Calculations on wurtzite ZnS (P63mc) (+1% uniaxial strain along [0001]) with HSE06@PBE yield a calculated band gap Eg of 3.4 eV. Experiment gives unstrained ZnS (2H, P63mc) a band gap of 3.91 eV (2 K, gap at Gamma).

Calculations on ruthenium diselenide (RuSe2) (#205) (at 1.5 GPa) with HSE06@PBE yield a calculated band gap Eg of 1.0 eV. Experiment gives RuSe2 (Pa-3) at ambient pressure a band gap of 0.9 eV.

Calculations on MgZnO2 (#156) with GGA-PBEsol yield a calculated band gap Eg of 1.7 eV. Measurements on Mg0.5Zn0.5O (alloy) find a band gap of 4.5 eV (film, metastable solid solution).

Calculations on In2GaN3 (#139) with DFT-LDA yield a calculated band gap Eg of 0.4 eV.

With HSE06@PBE, we obtain for K2S (Fm-3m) a calculated band gap Eg of 3.3 eV.

Calculations on MoSi2-type OsAl2 with GGA-PBEsol yield a calculated band gap Eg of 0.3 eV.

Calculations on 3C-aluminum nitride with GGA-PBEsol yield a calculated band gap Eg of 3.2 eV. In the lab, AlN (F-43m) shows a band gap of 5.34 eV (zinc blende, indirect).

Calculations on NaCl-type lutetium monosulfide (+1.5% biaxial strain in the (001) plane, other dimensions held) with WC yield a calculated band gap Eg of 0.0 eV.

Calculations on 2H-copper indium oxide (at 8 GPa) with GW (G₀W₀@PBE) yield a calculated band gap Eg of 1.7 eV.

Calculations on ruthenium dioxide (RuO2) (#136) (at 1.5 GPa) with WC yield a calculated band gap Eg of 0.0 eV. Measurements on RuO2 (P42/mnm) at ambient pressure find a band gap of 0 eV (a metal, no gap).

With DFT-LDA, we obtain for zinc-blende InP (F-43m) (-0.5% uniaxial strain along [111]) a calculated band gap Eg of 0.4 eV. Experiment gives unstrained InP (F-43m) a band gap of 1.34 eV (298 K).

With HSE, we obtain for delta-HAlO2 (#31) a calculated band gap Eg of 8.0 eV.

Calculations on rosiaite (lead metaantimonate) (at 3 GPa) with GLLB-SC yield a calculated band gap Eg of 3.3 eV. In the lab, PbSb2O6 (P-31m) shows an optical gap of 3.54 eV (taking the edge as indirect, at an unstated temperature, by diffuse reflectance, on a powder).

With r²SCAN, we obtain for alpha-tantalum hemicarbide (#164) a calculated band gap Eg of 0.0 eV. In experiments on it, the band gap is 0 eV (a metal, no gap).

With B3LYP, we obtain for alpha-Zr2N2S (at 2 GPa) a calculated band gap Eg of 1.9 eV. Experiment gives Zr2N2S (P63/mmc) an optical gap of 2.9 eV (film, nanostructure, 99 nm, ellipsometry).

With GGA-PBEsol, we obtain for Al2AsSb (#115) (+2.4% uniaxial strain along [001]) a calculated band gap Eg of 0.6 eV.

With GW (G₀W₀@PBE), we obtain for boron nitride (BN) (#187) (-2% biaxial strain in the (0001) plane) a calculated band gap Eg of 6.1 eV. In the lab, unstrained BN (P-6m2) shows an optical gap of 6.04 eV (deep-UV cryogenic micro-photoluminescence of the exciton).

Calculations on zinc-blende cadmium telluride (#216) (+3% biaxial strain in the (001) plane, other dimensions held) with r²SCAN yield a calculated band gap Eg of 0.9 eV. As measured, unstrained CdTe (cubic, F-43m) has a band gap of 1.44 eV (direct).

Calculations on zinc-blende cadmium selenide (#216) (+2.4% biaxial strain in the (001) plane) with HSE06@PBE yield a calculated band gap Eg of 1.2 eV. Measurements on unstrained CdSe (sphalerite, F-43m) find a band gap of 1.7 eV (300 K, direct).

Calculations on L10 PdCd with DFT-LDA yield a calculated band gap Eg of 0.0 eV.

Calculations on antiperovskite Sr3NSb (Pm-3m) with LDA+SOC (remark: doubtful: the gap is so narrow that the bands may be crossed or inverted) yield a calculated band gap Eg of 0.1 eV. In the lab, it shows an optical gap of 1.15 eV (at an unstated temperature, by diffuse reflectance, on a powder).

With r²SCAN, we obtain for L10 AuCu (#123) (at 6 GPa) a calculated band gap Eg of 0.0 eV.

Calculations on zinc-blende cadmium sulfide (#216) with HSE yield a calculated band gap Eg of 1.9 eV. Experimentally, it has a band gap of 2.5 eV (β, zincblende).

With r²SCAN, we obtain for anti-CdI2-type dititanium oxide (#164) a calculated band gap Eg of 0.0 eV.

With BLYP, we obtain for C54 titanium disilicide (#70) (-1% biaxial strain in the (001) plane) a calculated band gap Eg of 0.0 eV. Experimentally, unstrained TiSi2 (face-centred orthorhombic, Fddd) has a band gap of 0 eV (a metal, no gap).

With WC, we obtain for Nb3Ag (#221) a calculated band gap Eg of 0.0 eV. Experiment gives Nb3Ag (phase not stated) a band gap of 0 eV (a metal, no gap).

Calculations on K4BrF3 (#221) with HSE06@PBE yield a calculated band gap Eg of 6.9 eV.

Calculations on B1 lead sulfide with GGA-PBEsol yield a calculated band gap Eg of 0.2 eV. As measured, PbS (Fm-3m) has a band gap of 0.4 eV (bulk).

With optB88-vdW, we obtain for HfSiC2 (#160) (-2% uniaxial strain along [0001]) a calculated band gap Eg of 1.4 eV.

With PBE0@PBE, we obtain for tetragonal strontium carbide (#139) (+1% uniaxial strain along [110]) a calculated band gap Eg of 3.7 eV.

Calculations on Pt2GeSi (P4mm) with GGA-PBEsol yield a calculated band gap Eg of 0.0 eV.

With GW (G₀W₀@PBEsol), we obtain for half-Heusler HfPtGe (+2.4% uniaxial strain along [001]) a calculated band gap Eg of 1.4 eV.